First-principles data

We ran WC on HfZrTi2O8 (space group I-4) and found that its calculated largest spacing between adjacent energy levels near the Fermi level is 3.148 eV and its calculated HOMO-LUMO gap is 3.148 eV.

When ClO17Pb6Ti3Zr3 (space group No. 8) is calculated with PBEsol, the calculated largest spacing between adjacent energy levels near the Fermi level is 2.478 eV and the calculated HOMO-LUMO gap is 0.000 eV.

When a neutral F self-interstitial in KAuF4 (potassium gold fluoride) (space group No. 140) (24-site supercell) is calculated with HSE06@PBE (remark: doubtful), the calculated largest spacing between adjacent energy levels near the Fermi level is 2.293 eV.

When CGa2N7Sc6 (space group No. 8) (short dopant–dopant distance) is calculated with PBE (remark: doubtful: the cells may differ in a second way, such as a distortion that only some of them made, so their differences needn't come from the stated change), the calculated largest spacing between adjacent energy levels near the Fermi level is 0.222 eV and the calculated HOMO-LUMO gap is 0.222 eV.

When I replacing Te in ordered MgTe0.5Se0.5 (space group No. 115) (1 of 8 replaced) is calculated with PBEsol, the calculated largest spacing between adjacent energy levels near the Fermi level is 1.690 eV and the calculated HOMO-LUMO gap is 0.000 eV.

We ran LDA on t-O2Zr and found that its calculated largest spacing between adjacent energy levels near the Fermi level is 3.942 eV and its calculated HOMO-LUMO gap is 3.942 eV. As measured, O2Zr (P42/nmc) has a band gap of 5.8 eV (tetragonal).

We ran HSE06@PBE on α-AlLiO2 (space group No. 166) and found that its calculated largest spacing between adjacent energy levels near the Fermi level is 8.342 eV and its calculated HOMO-LUMO gap is 8.342 eV.

We ran AM05 on ordered NaMnAs0.5Sb0.5 (space group No. 99) and found that its calculated largest spacing between adjacent energy levels near the Fermi level is 0.218 eV and its calculated HOMO-LUMO gap is 0.218 eV.

When a neutral vacancy on the Al sublattice in ordered Al0.75Ga0.25P (space group No. 215) (32-site supercell) is calculated with HSE06 (remark: doubtful), the calculated largest spacing between adjacent energy levels near the Fermi level is 1.124 eV, the total spin magnetic moment of the cell is 3 Bohr magnetons and the largest atomic spin magnetic moment is 0.304 Bohr magnetons.

When N replacing C (site 5 of 5) in C5Hf2Si3 (space group No. 156) (1 of 15 replaced) is calculated with PBE, the calculated largest spacing between adjacent energy levels near the Fermi level is 1.099 eV and the calculated HOMO-LUMO gap is 0.000 eV.

We ran vdW-DF on InFeO3 (space group R32) and found that its calculated largest spacing between adjacent energy levels near the Fermi level is 0.911 eV and its calculated HOMO-LUMO gap is 0.911 eV.

When InGaO3 (space group R3c) is calculated with SCAN, the calculated largest spacing between adjacent energy levels near the Fermi level is 2.277 eV and the calculated HOMO-LUMO gap is 2.277 eV. When InGaO3 (β-Ga2O3 type, C2/m) is measured, the band gap is 3.3 eV (approximate).

We ran mBJ on N replacing C (next to 1 Si) in C2SiZr (space group No. 160) (biaxially strained by +3.6% in the ordered crystal's own (0001) plane, 1 out of 14) and found that its calculated largest spacing between adjacent energy levels near the Fermi level is 1.755 eV and its calculated HOMO-LUMO gap is 0.000 eV.

We ran r2SCAN on N replacing O (4-fold site) in ordered Sn0.5Si0.5O2 (space group No. 65) (x_N = 25%) and found that its calculated largest spacing between adjacent energy levels near the Fermi level is 1.875 eV and its calculated HOMO-LUMO gap is 1.875 eV.

We ran PBEsol on Mg replacing Al in 2H-AlCuO2 (doped at 1 in 8, biaxially strained by -1% in the (0001) plane) and found that its calculated largest spacing between adjacent energy levels near the Fermi level is 2.016 eV and its calculated HOMO-LUMO gap is 0.000 eV.

When F substituting for O in rutile GeO2 (space group P42/mnm) (1 in 16) is calculated with PBE, the calculated largest spacing between adjacent energy levels near the Fermi level is 0.599 eV and the calculated HOMO-LUMO gap is 0.000 eV. In experiments on undoped GeO2 (rutile, P42/mnm), the band gap is 4.68 eV (10 K, optical absorption).

We ran HSE06@PBE on In substituting for Al in AlSb (space group F-43m) (1 in 16) and found that its calculated largest spacing between adjacent energy levels near the Fermi level is 1.746 eV and its calculated HOMO-LUMO gap is 1.746 eV. In experiments on undoped AlSb (F-43m), the band gap is 1.65 eV (indirect).

We ran mBJ on Al replacing Zn in ordered Mg0.5Zn0.5SnO3 (space group No. 146) (1 of 4 replaced) and found that its calculated largest spacing between adjacent energy levels near the Fermi level is 3.108 eV and its calculated HOMO-LUMO gap is 0.000 eV.

When a neutral H vacancy in rock-salt RbH (space group Fm-3m) (32-atom cell) is calculated with HSE06@PBE, the calculated largest spacing between adjacent energy levels near the Fermi level is 2.614 eV, the calculated HOMO-LUMO gap is 0.959 eV, the total spin magnetic moment of the cell is 1 Bohr magnetons and the largest atomic spin magnetic moment is 0.015 Bohr magnetons. When undoped RbH (Fm-3m) is measured, the optical gap is 4.91 eV (at an unstated temperature, by optical transmission).

When ordered In0.5Al0.5P (space group No. 156) is calculated with HSE06+D3(BJ)-ATM, the calculated largest spacing between adjacent energy levels near the Fermi level is 2.090 eV and the calculated HOMO-LUMO gap is 2.090 eV. Experiment gives In0.5Al0.5P (alloy, F-43m) a smallest direct gap of 2.61 eV (film, 6e+17 carriers per cm³, p-type cladding layer in laser structure, photoreflectance).

We ran rSCAN on ordered Ge0.75Si0.25 (space group No. 1) and found that its calculated largest spacing between adjacent energy levels near the Fermi level is 0.685 eV and its calculated HOMO-LUMO gap is 0.685 eV.

When neutral S on the Se site (site 2 of 2) in ordered Hf0.75Zr0.25S1.5Se0.5 (space group No. 8) (24-site supercell) is calculated with HSE06@PBE, the calculated largest spacing between adjacent energy levels near the Fermi level is 1.466 eV and the calculated HOMO-LUMO gap is 1.466 eV.

We ran PBE on Na replacing Mg in MgInAlO4 (magnesium indium aluminum oxide) (space group No. 160) (1 of 4 replaced) and found that its calculated largest spacing between adjacent energy levels near the Fermi level is 2.547 eV and its calculated HOMO-LUMO gap is 0.000 eV.

When ordered Sn0.25Si0.75C (space group No. 156) is calculated with HSE06, the calculated largest spacing between adjacent energy levels near the Fermi level is 1.913 eV and the calculated HOMO-LUMO gap is 1.913 eV.